DFT results

* ZrTiSe4 in P2/m: rev-vdW-DF2 ΔE$_f$ -1.24 eV atom⁻¹
* BiCsHIn in P3m1: HSE ΔE$_f$ -0.30 eV atom⁻¹
* AsAu$_2$Ca$_2$Sb in P3m1: r²SCAN mean density of states in a window of roughly ±0.2 eV centred on E$_F$ 0.045 states/eV per atom
* Bi$_2$S$_3$Sb$_2$Te$_3$ in P2/m: MN15 calculated lowest direct band-gap energy E$_{dir}$ 1.436 eV
* Au$_3$S$_4$Zr in P$\bar{4}$3m: HSE calculated band-gap energy 0.00 eV
* Ru7Al in Fm-3m, +6.75% shear strain between [110] and [001]: PET-MAD-S 1.6 (machine-learned potential) strain energy 31.31 meV atom⁻¹, stress in shear 10.92 GPa
* C40H42 in P-1: r2SCAN+D3(BJ) hole effective mass (harmonic mean over directions) 3.780 mₑ
* CrF$_2$Sn$_2$Te$_2$ in P$\bar{4}$m2: r²SCAN (remark: not the ground state) magnetic moment per atom 0.00 μB/atom
* BaFe$_4$O$_7$Yb in I$\bar{4}$: HSE (remark: 4f moments left out) maximum atom-resolved spin moment 3.913 Bohr magnetons
* HgN$_3$ in P2$_1$/c, 2 GPa: r2SCAN+D3(BJ) hole effective mass (harmonic mean over directions) 0.654 mₑ
* Au$_2$CaS$_4$Si in I222: HSE calculated density 4.977 g/cm³, nearest-neighbor distance averaged over all atoms 2.272 Å, lattice parameter a 6.208 Å, b lattice parameter 6.923 Å, c-axis length 9.167 Å, average Ca-site bond length (4 nearest neighbors) 2.784 Å
* GeHfO4 in Amm2: GGA-PBEsol cell volume per atom 23.5 Å3/atom; vs experiment: GeHfO4 (I41/a): volume 10.34 Å³/atom (diffraction)
* AsPSi$_2$ in Amm2: PET-MAD-S 1.6 (machine-learned potential) minimum optical phonon frequency ω$_{min}$ at the Γ point (imaginary modes negative) 75.28 1/cm
* As$_6$Ga$_4$In$_3$Sb in R3m, (0001) biaxial strain, ε = +2%: GGA-PBEsol cell volume per atom 26.7 Å3/atom
* Al$_2$CoPd$_6$ in Fmmm: HSE12 (remark: not the ground state) mean density of states in a window of roughly ±0.2 eV centred on E$_F$ 0.209 states/eV per atom, degree of spin polarisation around E$_F$ 9.65 %, maximum atom-resolved spin moment 2.583 Bohr magnetons
* MgRh6Pt in C2/m: r²SCAN (remark: doubtful: the average over energy may be far from the value at the Fermi level itself, and can even change the other way) mean density of states in a window of roughly ±0.2 eV centred on E$_F$ 1.104 states/eV per atom
* Bi$_2$Sr$_3$ in R$\bar{3}$c: LAK calculated lowest direct band-gap energy E$_{dir}$ 0.804 eV
* GePdS in Pca2$_1$, (010) biaxial strain, ε = +0.75%: HSE calculated lowest direct band-gap energy E$_{dir}$ 0.906 eV, median energy of optical transitions 2.958 eV, strain energy 1.540 meV atom⁻¹, mean biaxial stress (tension positive) 1.982 GPa
* CrPt5As in P4/mmm: GGA-PBEsol magnetic moment per atom 0.45 μB/atom
* AlIn$_3$N$_6$Sc$_2$ in P3m1, (0001) biaxial strain, ε = +3.6%: rSCAN calculated band-gap energy 1.54 eV
* C$_6$H$_8$N$_2$O$_2$Se in P2$_1$/c: HSE06+D3(BJ) (remark: doubtful) hole effective mass (harmonic mean over directions) 4.452 mₑ
* FePb2TaO6 in I4/m: GGA-PBEsol (remark: not the ground state) cell volume per atom 12.6 Å3/atom
* TiPt3S3Se5 in P3m1: rVV10 (remark: without LO-TO splitting) highest phonon wavenumber at q = 0 (without LO–TO splitting) 304 1/cm
* GeIrMnTi in F$\bar{4}$3m: GGA-PBEsol ΔE$_f$ -0.57 eV atom⁻¹
* C$_2$H$_8$ClN$_5$O in P$\bar{1}$, uniaxial strain ε = -1.5% along [001]: DFT-LDA hole effective mass (harmonic mean over directions) 3.772 mₑ
* Co$_8$Ti in I4/mmm: MEAM (force field) shear modulus (VRH average) 55.49 GPa, aggregate Young's modulus Y (VRH) 152.0 GPa, single-crystal elastic constant C11 318.6 GPa, single-crystal elastic constant C12 101.6 GPa, single-crystal elastic constant C13 160.9 GPa, single-crystal elastic constant C33 261.5 GPa
* AsSSc$_4$SeTe in P2/m: GGA-PBEsol (remark: doubtful) mean density of states in a window of roughly ±0.2 eV centred on E$_F$ 0.478 states/eV per atom
* Sr4AuHg3 in Pmm2: GGA-PBEsol (remark: doubtful: it relaxed to a cell whose proportions differ from the given one's by over 8%) Debye temperature (elastic) 125.6 K
* Bi$_2$O$_6$Zn in Pnnm: GGA-PBEsol calculated lowest direct band-gap energy E$_{dir}$ 0.507 eV; vs experiment: Bi2O6Zn (P42/mnm): optical gap 1.53 eV (diffuse reflectance)
* FePSe in P2$_1$/c, uniaxial strain ε = -0.75% along [001]: r²SCAN calculated band-gap energy 0.27 eV
* PdPt$_5$V$_4$ in P4/mmm: MS1 mean density of states in a window of roughly ±0.2 eV centred on E$_F$ 0.655 states/eV per atom
* SSe$_3$Sn$_2$ in Pmn2$_1$: HSE calculated band-gap energy 1.26 eV